KScHf2O6 in Amm2, no. 38, 2.5 GPa by PBEsol (remark: doubtful) -> electron effective mass m* 2.17 m0
VF2 in P42/mnm, +1% biaxial strain in the (001) plane by PBEsol -> volume per atom 12.3 A^3/atom; vs measured: unstrained VF2 (P42/mnm): volume 12.44 Å³/atom (diffraction)
GeSiO4 in Imm2, at 7.5 GPa by HSE06 -> theoretical minimum direct band gap 6.251 eV
wurtzite ZnSe, +3% equibiaxial strain in (0001) by PET-MAD-S 1.6 (machine-learned potential) -> strain energy 15.09 meV/atom, avg. in-plane stress (+ = tension) 3.413 GPa
In4SbP3 in P-43m by PBE -> lowest q = 0 optical phonon frequency ν_opt (minus sign if imaginary) 53.87 cm^-1
AlBN2 in Pmma, at 3 GPa by LDA -> mh* (harmonic average over directions) 1.611 m0
ZrTi2N3 in P-3m1, no. 164 by PET-OMat-S (machine-learned potential) -> lowest q = 0 optical phonon frequency ν_opt (minus sign if imaginary) 144.8 cm^-1
MnPtIn in P63/mmc, no. 194 by PBE -> mean nearest-neighbor separation 2.726 Å, a 4.619 Å, c-axis length 5.692 Å, ⟨dNN⟩ (In site, 11-fold coordination) 2.893 Å
In2GaP2Sb in P3m1, no. 156 by PET-MAD-S 1.6 (machine-learned potential) -> elastic stiffness constant C44 26.35 GPa, VRH Poisson's ratio 0.282, estimated Vickers hardness (empirical correlation) 4.553 GPa, polycrystalline longitudinal sound velocity 4.455 km s⁻¹, isotropic aggregate VS 2.453 km s⁻¹, Debye temperature derived from elastic moduli 272.4 K
PdNi3Ge2Si2 in Pm by LAK -> electronic DOS in a window of about ±0.2 eV centered on the Fermi energy 0.275 states/eV per atom
α-MnTe, +2.4% equibiaxial strain in (0001) by PBE -> strain along the (0001) plane normal -2.104 %
In2GaAlO6 in R3, no. 146, +3% equibiaxial strain in (11-20) by SevenNet-l3i5 (machine-learned potential) -> strain energy 17.25 meV/atom, avg. in-plane stress (+ = tension) 7.883 GPa
In2Al2S5O in C2, no. 5 by PBE -> mh* (harmonic average over directions) 0.512 m0
NiPt in Pm-3m, no. 221 by PW91 -> volume per atom 13.4 A^3/atom
Si2CGe in R3m by PET-OMAD-S (machine-learned potential) -> enthalpy of formation 0.29 eV per atom
FeS in P4/nmm, no. 129 by PBE (remark: not the ground state) -> volume per atom 15.5 A^3/atom; vs measured: volume 16.98 Å³/atom (diffraction)